First-principles data

Task: estimate the r2SCAN, harmonic result for Ba1 O6 Pb1 Ra1 Te1 (I4̄, tetragonal).
Answer: r2SCAN wavenumber of the lowest Γ-point optical phonon (negative when imaginary) 23 cm^-1, highest Γ-point phonon frequency without LO-TO splitting (r2SCAN) 665 cm^-1, softest cell-doubling zone-boundary phonon in r2SCAN (imaginary frequencies given as negative) 26 cm^-1, max. imag. phonon freq. (r2SCAN, listed as negative, 0 if none) 0 cm^-1, maximum phonon frequency (r2SCAN) 674 cm^-1 and avg. phonon freq. (DFT, r2SCAN) 262 cm^-1

Task: estimate the r2SCAN, harmonic result for LiBC (P63/mmc).
Answer: r2SCAN wavenumber of the lowest Γ-point optical phonon (negative when imaginary) 178 cm^-1, highest Γ-point phonon frequency without LO-TO splitting (r2SCAN) 1183 cm^-1, softest cell-doubling zone-boundary phonon in r2SCAN (imaginary frequencies given as negative) 116 cm^-1, max. imag. phonon freq. (r2SCAN, listed as negative, 0 if none) 0 cm^-1, maximum phonon frequency (r2SCAN) 1277 cm^-1 and avg. phonon freq. (DFT, r2SCAN) 637 cm^-1
Experimentally, it has a highest zone-centre phonon of 1167 cm⁻¹ (hexagonal, alternating B-C layers, single crystal, polarized Raman backscattering).

Q: What does r2SCAN, harmonic give for YScO3 (Pnma)?
A: The r2SCAN wavenumber of the lowest Γ-point optical phonon (negative when imaginary) is 96 cm^-1, the highest Γ-point phonon frequency without LO-TO splitting (r2SCAN) is 666 cm^-1, the softest cell-doubling zone-boundary phonon in r2SCAN (imaginary frequencies given as negative) is 44 cm^-1, the max. imag. phonon freq. (r2SCAN, listed as negative, 0 if none) is 0 cm^-1, the maximum phonon frequency (r2SCAN) is 705 cm^-1 and the avg. phonon freq. (DFT, r2SCAN) is 340 cm^-1.

Q: What does r2SCAN, harmonic give for AlGeSbO6 (P312)?
A: The r2SCAN wavenumber of the lowest Γ-point optical phonon (negative when imaginary) is 216 cm^-1, the highest Γ-point phonon frequency without LO-TO splitting (r2SCAN) is 766 cm^-1, the softest cell-doubling zone-boundary phonon in r2SCAN (imaginary frequencies given as negative) is 129 cm^-1, the max. imag. phonon freq. (r2SCAN, listed as negative, 0 if none) is 0 cm^-1, the maximum phonon frequency (r2SCAN) is 812 cm^-1 and the avg. phonon freq. (DFT, r2SCAN) is 458 cm^-1.